Computed values

According to HSE06, FrK2AgAu2Sb2 (C2/m) has an onset of the high-absorption region (α ≥ 10/μm) of 2.203 eV, a reflectance at 589 nm of 32.62 %, an index of refraction at 589 nm of 3.638, an absorption index k at 589 nm of 0.294, an index of refraction at 193 nm of 1.153 and an absorption index k at 193 nm of 1.208.
At the TPSS level, Fe2P2O7 (iron(II) diphosphate) (C2/m, no. 12) (under uniaxial strain of +1% in the [010] direction, other dimensions fixed) shows a magnetization M of 0.7 μB/atom.
At the PET-OMAD-S (machine-learned potential) level, Y3ScO6 (R3, no. 146) (uniaxial strain ε = -0.8% along [0001]) shows an atomic volume of 13 Å^3/atom.
At the PET-OMat-S (machine-learned potential) level, ordered Hf0.5Zr0.5N (Pmmn, no. 59) shows an atomic volume of 12 Å^3/atom.
In experiments on NaNdSe2 (R-3m), a = 4.25, c = 20.82 Å (NaFeO2 type). At the PBEsol level, NaNdSe2 (R-3m, no. 166) shows an a of 4.224 Å, a unit-cell parameter c of 20.42 Å, a theoretical density of 5.134 g cm⁻³ and a mean nearest-neighbour (NN) spacing of 2.943 Å.
According to PET-OMAD-S (machine-learned potential), Sc2RuAu (P42/mmc, no. 131) has a polycrystalline transverse sound velocity of 2.352 km/s and a θD from elastic constants of 303.7 K.
At the HSE06 level, Ta2In3 (P4/m, no. 83) shows a density of states within about 0.2 eV of the Fermi energy of 0.472 states/eV per atom, a polycrystalline shear modulus in the Voigt-Reuss-Hill approximation of 49.01 GPa, a Young's modulus E in the Hill approximation of 130.2 GPa, an elastic modulus C11 of 197.1 GPa, an elastic modulus C12 of 99.60 GPa and an elastic modulus C13 of 91.37 GPa.
Measurements on Au (Fm-3m) find a C44 of 42 GPa (fcc, 298 K), a Poisson's ratio of 0.44 (polycrystal, 295 K), a longitudinal speed of sound of 3.24 km/s (polycrystal, 295 K), a transverse speed of sound of 1200 m/s (293 K, hard-drawn) and a Debye temperature of 165 K (fcc, 0 K, calorimetric). At the PBEsol level, Au (Fm-3m) shows an elastic modulus C44 of 35.11 GPa, a Poisson's ratio (Hill) of 0.435, a polycrystalline longitudinal elastic wave velocity vl of 3.279 km/s, a polycrystalline transverse sound velocity of 1.110 km/s and a θD from elastic constants of 146.2 K.
At the GFN1-xTB (tight binding) level, zinc blende indium mononitride (+6.75% shear deformation between [110] and [001]) shows a ΔE vs. the undeformed cell of 8.703 meV atom⁻¹ and a σ_shear of 2.415 GPa.
At the BLYP level, TlFeCl6 (R-3, no. 148) (ferromagnetic alignment) shows a highest spin magnetic moment among all atomic sites of 3.744 Bohr magnetons.
At the HISS level, Sn3STe2 (Cm, no. 8) shows a calculated VBM–CBM gap of 0.6 eV.
At the rVV10 level, CBrAs (R3m) (-1.5% biaxial strain in the (0001) plane, other dimensions held) shows a hole effective mass (harmonic mean over directions) of 0.861 m0, a ΔE vs. the undeformed cell of 0.937 meV atom⁻¹ and an average in-plane normal stress (+ tensile, − compressive) of -0.369 GPa.